Q: What does MACE-MPA-0 (machine-learned potential) give for GaSn₂Sb (I4̄2d)?
A: The K0 is 43 GPa.

Task: estimate the r2SCAN result for a (001) slab of Ca₂SiO₄ (C2S) (C2/c) (11.9 Å film).
Answer: IP 6.81 eV

Q: What does PBEsol give for Ti substituting for Sc (site 1 of 2) in Sc2Se3 (C2/c) (1 in 12) (remark: doubtful)?
A: The substitution energy E_sub is 1.57 eV.

Q: What does PBEsol0 give for Bi₂Se₂Te (C2/m)?
A: The calculated electronic band gap is 1.98 eV.
In the lab, Bi2Se2Te (alloy, R-3m) shows a band gap of 0.25 eV (ARPES at 10-80 K).

Task: estimate the HSE12s result for HfZrVSe₆ (R3).
Answer: calculated electronic band gap 0.00 eV

Q: What does PBEsol give for a (112̄0) slab of LaLuO₃ (lanthanum lutetium oxide) (P6₃/mmc) (5.7 Å film)?
A: The IP is 4.15 eV.

Task: estimate the PBEsol result for Sc3BiTe2 (Immm).
Answer: electronic DOS in a window of about ±0.2 eV centered on the Fermi energy 0.613 states/eV per atom, polycrystalline shear modulus in the Voigt-Reuss-Hill approximation 34.33 GPa, E_VRH 88.20 GPa, Poisson's ratio (Voigt–Reuss–Hill average) 0.285, speed of sound (longitudinal, polycrystalline) 4.148 km s⁻¹ and transverse sound velocity vt of the polycrystalline aggregate 2.275 km s⁻¹

Q: What does vdW-DF-C09 give for CoAg₃Cu₂ (C2/m)?
A: The electronic DOS in a window of about ±0.2 eV centered on the Fermi energy is 0.812 states/eV per atom, the electron spin polarization in an energy window around EF is -65.50 % and the maximum site-projected spin moment is 1.566 μB.

Q: What does EAM (force field) give for Ti2Pt2CoCu3 (Pm)?
A: The volume is 13.5 Å^3/atom.

Q: What does HSE06 give for Sr₃Sn₅ (Cmcm)?
A: The calculated electronic band gap is 0.00 eV.

Task: estimate the LDA result for In₂AsSb (P4/nmm).
Answer: electronic DOS in a window of about ±0.4 eV centered on the Fermi energy 0.389 states/eV per atom

Q: What does r2SCAN give for a neutral I vacancy (next to 1 Mg and 2 V) in a sheet of MgVI4 (36-atom cell, from the pure elements)?
A: The E_f is 3.41 eV.

Q: What does PBEsol give for La_Ba (4-fold site) in Ba₄Mg₃ (I4/mmm) (1 in 20)?
A: The electronic DOS in a window of about ±0.4 eV centered on the Fermi energy is 1.055 states/eV per atom.

Q: What does HSE06 give for La₄ZnAl₂ (101̄1) (R3̄m) (8.9 Å film) (remark: doubtful: it includes the strain energy of another functional's geometry)?
A: The E_surf is 0.95 J m-2.

Task: estimate the r²SCAN+D3(BJ) result for the (100) surface of Na2LiPSe4 (I-4) (14.2 Å film).
Answer: IP 5.85 eV

Q: What does LDA give for Cu_Ni in TiRh₂Ni (P4/mmm) (1 in 8)?
A: The electronic DOS in a window of about ±0.4 eV centered on the Fermi energy is 0.909 states/eV per atom.